Simulation summary

LuAg2GaO4 (P1) by DFT-r2SCAN -> computed electronic band gap 1.52 eV
ordered In<sub>0.25</sub>Al<sub>0.75</sub>P<sub>0.5</sub>Sb<sub>0.5</sub> (R3m) by DFT-PBEsol -> computed minimum direct energy gap 0.419 eV
Ni3Fe (R-3m), +3% biaxial strain in the (0001) plane by EAM (force field) -> V/N 11.2 A^3/atom; vs experimental value: unstrained Ni3Fe (Pm-3m): volume 11.14 Å³/atom (diffraction)
Co4Pd (Cmcm) by DFT-PBE -> unit-cell parameter a 13.13 angstrom, b lattice parameter 4.410 angstrom, c lattice constant 4.113 angstrom, mass density 9.544 g/cc, avg. NN distance r<sub>NN</sub> 2.452 angstrom, minimum distance from Co to its nearest neighbors 2.421 angstrom
ordered Zr<sub>0.5</sub>Ti<sub>0.5</sub>SeTe, 2D sheet by DFT-r2SCAN -> lowest q = 0 optical phonon frequency ν<sub>opt</sub> (minus sign if imaginary) 51.67 cm^-1
ordered CuGa<sub>0.5</sub>Al<sub>0.5</sub>O<sub>2</sub> (P-3m1) by DFT-PBEsol -> Hill shear modulus 70.71 GPa, Young's modulus E in the Hill approximation 186.8 GPa, C<sub>11</sub> 267.8 GPa, C<sub>12</sub> 82.45 GPa, C<sub>13</sub> 102.6 GPa
ordered TiSi<sub>0.5</sub>Sn<sub>0.5</sub> (Pmmm) by DFT-PBEsol -> mass density 6.054 g/cc, avg. NN distance r<sub>NN</sub> 2.738 angstrom, unit-cell parameter a 3.784 angstrom, b lattice parameter 3.957 angstrom, c lattice constant 4.443 angstrom, average Sn-site bond length (12 nearest neighbors) 2.877 angstrom
ordered Ba<sub>0.5</sub>Sr<sub>0.5</sub>RuO<sub>3</sub> (Fm-3m) by MACE-MPA-0 (machine-learned potential) (remark: without LO-TO splitting) -> highest-frequency Γ mode without LO–TO splitting 609 cm^-1
Ag<sub>4</sub>PdNiSn<sub>2</sub> (Pm) by TPSS -> DOS within ~0.2 eV of E<sub>F</sub> 0.426 states/eV per atom
ordered Si<sub>0.5</sub>Sn<sub>0.25</sub>Ge<sub>0.25</sub> (P31m), -3% biaxial strain in the (0001) plane, other dimensions held by DFT-r2SCAN -> computed minimum direct energy gap 0.840 eV
Sr2ZrTiO6 (Pmm2) by DFT-PBE -> mass density 5.004 g/cc, avg. NN distance r<sub>NN</sub> 2.087 angstrom, unit-cell parameter a 4.053 angstrom, b lattice parameter 8.021 angstrom, c lattice constant 4.189 angstrom, average Sr-site bond length (12 nearest neighbors) 2.901 angstrom
Ta<sub>2</sub>NbSe<sub>2</sub>Te<sub>4</sub> (Cm), +1.5% uniaxial strain along [001], other dimensions held by PBE+D3(BJ) -> avg. NN distance r<sub>NN</sub> 2.645 angstrom, minimum distance from Nb to its nearest neighbors 2.557 angstrom, maximum first-shell bond length around niobium 3.181 angstrom
LuCoF<sub>6</sub> (P4<sub>2</sub>/mcm) by PBE+U -> max. atomic spin moment m<sub>s</sub> 3.290 Bohr magnetons
PdF<sub>2</sub> (P4<sub>2</sub>/mnm), on the lattice of NiF2 by DFT-PBEsol -> avg. NN distance r<sub>NN</sub> 1.926 angstrom, average Pd-site bond length (6 nearest neighbors) 1.999 angstrom
LaGeSi (I-4m2) by MACE-MPA-0 (machine-learned potential) -> V/N 23.0 A^3/atom
Ta<sub>2</sub>CSi (Pmc2<sub>1</sub>) by DFT-r2SCAN -> DOS within ~0.2 eV of E<sub>F</sub> 0.292 states/eV per atom
SnC5Si2 (P3m1) by PET-OMat-S (machine-learned potential) (remark: without LO-TO splitting) -> highest-frequency Γ mode without LO–TO splitting 966 cm^-1
AlGa<sub>2</sub>As<sub>3</sub> (P3m1) by DFT-r2SCAN -> computed electronic band gap 1.24 eV
NbMoN<sub>2</sub> (P-3m1) by DFT-PBE -> ΔE<sub>f</sub> -0.74 eV per atom
BiSbSe<sub>3</sub>, 2D sheet, +1.2% biaxial strain in its plane by PBE0@PBE -> ionization energy 6.17 eV
ordered AlP<sub>0.5</sub>As<sub>0.25</sub>Sb<sub>0.25</sub> (Cm) by DFT-PBE -> minimum distance from Sb to its nearest neighbors 2.601 angstrom, maximum first-shell bond length around antimony 2.659 angstrom
ordered In<sub>0.25</sub>Ga<sub>0.75</sub>P (P3m1) by DFT-PBE -> C<sub>33</sub> 160.5 GPa, C<sub>44</sub> 35.69 GPa, Poisson's ratio (Voigt–Reuss–Hill average) 0.245, theoretical Vickers hardness (H<sub>v</sub>, empirical model) 6.550 GPa, aggregate compressional wave velocity V<sub>P</sub> 5.537 km s⁻¹, isotropic aggregate V<sub>S</sub> 3.220 km s⁻¹
Pd2TeSeS2 (P21) by DFT (LDA) -> DOS within ~0.4 eV of E<sub>F</sub> 0.188 states/eV per atom
GeSbCl (P3m1) by DFT-PBE -> lowest q = 0 optical phonon frequency ν<sub>opt</sub> (minus sign if imaginary) -28.00 cm^-1
TiWZrC<sub>2</sub> (R3m) by PET-OMat-S (machine-learned potential) -> V/N 12.9 A^3/atom
RuCoNi (P3m1) by MACE-MPA-0 (machine-learned potential) (remark: without LO-TO splitting) -> highest-frequency Γ mode without LO–TO splitting 240 cm^-1
Pb2ZrTiO6 (Pmm2), +2.4% biaxial strain in the (010) plane by DFT-HSE06 (remark: doubtful: the step to a band edge, which was taken from another method's bands, may not hold here) -> computed electronic band gap 3.71 eV
SrAgPO<sub>4</sub> (Cmcm), on the lattice of CaAgPO4 by DFT-PBEsol -> avg. NN distance r<sub>NN</sub> 1.760 angstrom, average Sr-site bond length (6 nearest neighbors) 2.385 angstrom
KTaO<sub>2</sub>S (P4/mmm) by GLLB-SC -> computed minimum direct energy gap 2.153 eV
FeCr<sub>2</sub>S<sub>4</sub> (Fd-3m) by DFT-HSE06 (remark: doubtful: the run may have ended in a false, metastable or unconverged electronic or spin state) -> max. atomic spin moment m<sub>s</sub> 3.273 Bohr magnetons; vs experimental value: ordered moment 3.69 μB (for Fe, at 4 K, by neutron diffraction, on a powder)
Ti<sub>4</sub>Mo<sub>4</sub>C<sub>5</sub> (Cm), +2% biaxial strain in the (010) plane by PET-OMAD-S (machine-learned potential) -> V/N 12.1 A^3/atom
PbGe<sub>7</sub> (P3m1), at 2 GPa by DFT-PBEsol -> (V − V<sub>0</sub>)/V<sub>0</sub> -3.159 %